First-principles data

compound, space group, system, functional, remark, average volume per atom [Å3/atom], experiment
V3Cu, Cmmm, -, SevenNet-0 (machine-learned potential), doubtful: it relaxed to a cell whose proportions differ from the given one's by over 8%, 13.3, -
intermetallic Fe4CoNi3, "P4mm, tetragonal", "(100) biaxial strain, ε = +2%", PBEsol, -, 11.1, -
C8H8OS2, "P-1, triclinic", "(001) biaxial strain, ε = +0.5%", r2SCAN+D3(BJ), -, 10.3, "unstrained C8H8OS2 (P-1): volume = 10.56 Å³/atom (123 K, diffraction)"
germanium diselenide (GeSe2), "I-42d, tetragonal", under an applied pressure of 4 GPa, PBEsol+D3(BJ)-ATM, -, 22.1, -
tantalum cobalt nickel silicide Ta2Co3NiSi4, "P-4m2, tetragonal", -, PBEsol, -, 12.5, -
intermetallic SrMg2Hg2, "I4/mmm, tetragonal", "(100) biaxial strain, ε = +2.4%", HSE06, -, 26.9, -
lead tin zirconium oxide Pb2SnZrO6, "P4/mmm, tetragonal", -, r2SCAN, -, 14.0, -
Mg3HgZn4Se8, P3m1, -1% biaxial strain in the (0001) plane, PET-MAD-S 1.6 (machine-learned potential), -, 24.6, -